Within r²SCANh, Mg2HgZnSe4 [R3m, #160] (at the lattice parameters of Mg2HgZnS4) is found to have a theoretical smallest direct gap of 2.003 eV. hexagonal ZnTiO3 (uniaxial [0001] strain of +1%) was studied in DFT (r2SCAN), where its theoretical smallest direct gap equals 3.475 eV. In experiments on unstrained ZnTiO3 (R-3), the band gap is 3.06 eV. Within B3PW91, NaCdF3 [R3c, #161] (at the lattice parameters of NaHgF3) is found to have a theoretical smallest direct gap of 5.651 eV. AlGa3P2As2 [Cm, #8] (under an applied pressure of 1 GPa) was studied in DFT (LDA) (remark: doubtful: the result may owe much to the strain of another method's geometry), where its theoretical smallest direct gap equals 1.162 eV. HfZr3Se12 [Cm, #8] (+3% [010] uniaxial strain, lateral dimensions fixed) was studied in DFT (r2SCAN), where its theoretical smallest direct gap equals 1.114 eV. Within r²SCAN+rVV10, Al5Ga2P6As [R3m, #160] (under an applied pressure of 3 GPa) is found to have a theoretical smallest direct gap of 2.323 eV. AgIrS2 [P-3m1] was studied in r²SCAN+D3(BJ), where its theoretical smallest direct gap equals 0.957 eV. ZnN6 [C2, #5] (under an applied pressure of 6 GPa) was studied in TPSSh, where its theoretical smallest direct gap equals 3.662 eV and its median energy of the optical transitions equals 6.788 eV. Al2PSb [P3m1, #156] (at the lattice parameters of Ga2PSb) was studied in HSE12s, where its theoretical smallest direct gap equals 0.893 eV. SiO2 [P-3m1, #164] was studied in optB88-vdW, where its theoretical smallest direct gap equals 6.133 eV. When SiO2 (P42/mnm) is measured, the optical gap is 8.75 eV (single crystal, 290 K, optical absorption threshold). BeCu2SiTe4 [I-42m, #121] was studied in SCAN0, where its theoretical smallest direct gap equals 1.919 eV. Within hybrid DFT (HSE06), Ge3Si3C2 [Pmm2, #25] (uniaxial [001] strain of -3.6%) is found to have a theoretical smallest direct gap of 0.461 eV. In3Ga5P7Sb [Pm, #6] was studied in HSEsol, where its theoretical smallest direct gap equals 0.234 eV. Within DSH, AsS [C2/c, #15] (under an applied pressure of 3 GPa) is found to have a theoretical smallest direct gap of 2.218 eV. Within hybrid DFT (HSE06), CsTlAg2Br4 [I222] (remark: doubtful: this method may have relaxed the cell to another structure than the given one) is found to have a theoretical smallest direct gap of 4.178 eV, a shear modulus (Hill average) of 2.17 GPa and a Young's modulus (Hill average) of 5.92 GPa. ScBi3Sb2Te9 [P3m1, #156] (uniaxial [11-20] strain of +0.5%) was studied in HSE06+D3, where its theoretical smallest direct gap equals 0.641 eV, its energy relative to the unstrained cell equals 0.160 meV/atom and its uniaxial stress, positive in tension equals 0.288 GPa.